Crystal; Space group; System; measured; Method; Remark; Calculated band gap Eg [eV]
TaRh3H (tantalum rhodium hydride); Pm-3m, #221; -; -; r2SCAN; -; 0.00
AuK5O2I2; Pbam, #55; -; -; HSE06; -; 3.32
BaBiF6; P-1; -; -; GW (G₀W₀@HSE06); -; 4.48
TaCs5S4Cl2; Pmmn, #59; -; -; HSE06; -; 3.79
Ca2LaF7 (calcium lanthanum fluoride); I4/mmm, #139; -; -; HSE06; -; 8.11
Mn2Sr3Sb2Te2; P-3m1, #164; -; -; HSE06; -; 1.20
Sc2CoNi2Si5; Ibam; -; -; r2SCAN; -; 0.00
Ba2Cd15Zn2; R-3m; -; -; r2SCAN; -; 0.00
NaCu2VSe4 (sodium copper vanadium selenide); P1, #1; -; -; r2SCAN+rVV10; -; 0.91
NdCu2Ge2; I4/mmm; -; -; PBEsol; 4f levels left out; 0.00
AlBO2F2; Pnma, #62; -; -; PBE0; -; 9.35
Re2Te3S; P-1, #2; -; -; HSE06; -; 0.90
Tl2HgGeTe4; I-42m; start: r²SCAN; -; GW (G₀W₀@r2SCAN); -; 0.55
NaSnPS; I212121; -; -; HSE06; -; 2.13
Li3TaO4; I-43m; -; Li3TaO4 (alloy, Fm-3m): band gap = 4.65 eV; HSE06; -; 6.14
Ba2Si2O5Cl2; R32, #155; -; -; HSE06; -; 6.42
YAuCl6 (yttrium gold chloride); C2, #5; -; -; r2SCAN; -; 1.44
KCuHgC3N3; R-3m, #166; -; -; r2SCAN+rVV10; -; 2.74
Sn5As2Te8; P-3m1, #164; -; -; r2SCAN+rVV10; -; 0.00
Ca3PbHfO6 (calcium lead hafnium oxide); R-3c, #167; -; -; r2SCAN; -; 2.93
rhombohedral germanium(II) telluride; -; -; optical gap = 0.8 eV (crystalline, approximate absorption edge, probably Burstein-shifted above the true gap); HSE06; -; 0.72
Nb2O2N; P-3m1, #164; -; -; r2SCAN+rVV10; -; 0.00
SrHf2Se4 (strontium hafnium selenide); Cmcm, #63; -; -; r2SCAN+rVV10; -; 0.00
CeMoC2; Pnma; -; -; r2SCAN; -; 0.00
intermetallic Y3Os; Pnma, #62; -; -; r2SCAN; -; 0.00
LaCuZnP2; P21/m; -; -; PBE; -; 0.00
intermetallic LaIr4Pb; F-43m, #216; -; -; r2SCAN; -; 0.00
TlAgS (thallium silver sulfide); Cmcm, #63; -; -; HSE06; -; 1.46
InPS4; I-4, #82; -; band gap = 3.44 eV; r2SCAN+rVV10; -; 2.80
bismuth oxytelluride (Bi2O2Te); I4/mmm, #139; -; -; r2SCAN+rVV10; -; 0.16
intermetallic ScFe2Ir5; I4/mmm, #139; -; -; PBE; -; 0.00
intermetallic TbPtSn; P-62m, #189; -; -; PBE; 4f levels left out; 0.00